DFT results

PBEsol gives Cd3Mg3S2Te4 (P3m1, #156) a lowest optical phonon frequency at Γ (imaginary shown as negative) of 21.19 cm⁻¹. PBEsol gives TiAlN2 (P3m1) a DOS within ~0.4 eV of E_F of 0.473 states/eV per atom. HSE12+SOC predicts that V2NbGa2 (P4/mbm) (-0.8% uniaxial strain along [110]) has a calculated band-gap energy of 0.00 eV. PBEsol predicts that Au2PdY4Zn (R-3m, #166) ([11-20] axis strained by +2%, remaining dimensions unchanged) has a calculated band-gap energy of 0.00 eV. HSE06 gives CsOsBr6 (R-3m) (at 1 GPa) a cell volume per atom of 35.5 Å3/atom. PBEsol gives Mg3SSe2 (Immm, #71) a calculated band-gap energy of 1.95 eV. PBEsol gives Mn2Fe3Ge (P63/mmc) a v_t (polycrystal) of 3.263 km s⁻¹ and a θ_D from elastic constants of 475.3 K. r2SCAN gives mu-Nb6Fe7 (R-3m) a DOS within ~0.4 eV of E_F of 0.914 states/eV per atom, a spin polarization near the Fermi level of 10.71 % and a maximum local spin moment of 2.727 μB. optB86b-vdW predicts that SiTe2 (Pa-3, #205) (ε_[111] = +1.6%, uniaxial) has a DOS within ~0.4 eV of E_F of 0.602 states/eV per atom. LDA predicts that Rb3K2CuAsP (R-3m) (R-3m order with 100% unlike pairs) (remark: doubtful: it includes the strain energy of another functional's geometry) has a relative energy vs. R3m ordering of 0.003 meV per atom. r2SCAN predicts that AsKZn (P63/mmc, #194) has a cell volume per atom of 26.2 Å3/atom. Experiment gives AsKZn (P63/mmc) a volume of 26.43 Å³/atom (diffraction). PET-OMAD-S (machine-learned potential) predicts that ordered Zn0.2Hg0.8S (P3m1, #156) (remark: without LO-TO splitting) has an ω_max(Γ) of 321 cm⁻¹. MVS predicts that HfPdAgAl (F-43m) has a DOS within ~0.4 eV of E_F of 0.364 states/eV per atom. PBEsol gives AlCa4CdNi4 (Pmmm, #47) (fixed Ca4Pt4AlCd cell) (remark: doubtful) a DOS within ~0.2 eV of E_F of 0.531 states/eV per atom. r2SCAN predicts that a two-dimensional crystal of MgSSeSn (biaxial strain ε_∥ = +0.75%) has a CBM effective mass of 0.22 m₀. HLE17 predicts that CrCo2Sn (Fm-3m) (on the lattice of CrRh2Sn) has a calculated band-gap energy of 0.00 eV. HSE06 gives SrScAgTe3 (Cmcm) a calculated band-gap energy of 1.15 eV. EAM (force field) gives CuNi3Pt4 (P4/mmm, #123) (at 2.5 GPa) a cell volume per atom of 12.5 Å3/atom. PBEsol+SOC gives Co4FePt (P6/mmm, #191) (+4.5% shear, axes [0001] and [11-20]) a magnetic moment per atom of 1.64 μB per atom. vdW-DF-C09 predicts that Hf8Mo (I4/mmm) has a DOS within ~0.2 eV of E_F of 1.482 states/eV per atom. r2SCAN predicts that Co2Cu4Al (C2/m) (-3% biaxial strain in the (001) plane) has a calculated band-gap energy of 0.00 eV. HSE12 predicts that Ce2Ir3PdSi4 (P-4m2, #115) (at 10 GPa) has a DOS within ~0.2 eV of E_F of 0.353 states/eV per atom, a spin polarization near the Fermi level of 0.20 % and a maximum local spin moment of 0.941 μB. HSE06 predicts that ZnGeF6 (P-31c) has a calculated lowest direct band-gap energy E_dir of 7.138 eV and a median energy of optical excitations of 16.71 eV. vdW-DF2 predicts that In3Pd12Sn (P4/mmm, #123) (fixed Ag12In3Sn cell) has a DOS within ~0.4 eV of E_F of 0.840 states/eV per atom.